Simulation summary

compound, space group, functional, remark, result, experiment
CdSiAs2, Ama2, r2SCAN meta-GGA, -, density of states within about 0.4 eV of the Fermi level 0.156 states/eV per atom, -
AlCoSe3, Cmc21, mBEEF, -, density of states within about 0.2 eV of the Fermi level 0.089 states/eV per atom, -
C6H4BrNO, P21, optPBE-vdW, -, volume 12.3 Å³ per atom, "volume 11.84 Å³/atom (100 K, diffraction)"
Ba2CoZnN, P4/mmm, r2SCAN meta-GGA, -, energy of formation -0.29 eV per atom, -
Co3B2, Imma, r2SCAN meta-GGA, -, net moment 0.30 μB per atom, -
Sb2Al3PAs4, Imm2, PET-OMat-S (machine-learned potential), -, energy of formation -0.05 eV per atom, -
Rb2K2AuBr2Cl, P2/m, DFT (PBEsol), doubtful, hole mass (harmonic mean over directions) 1.778 m_e, -
UAsSe, P4/nmm, DFT (PBEsol), -, calculated band gap 0.00 eV, "band gap 0 eV (PbFCl type, metallic, no gap)"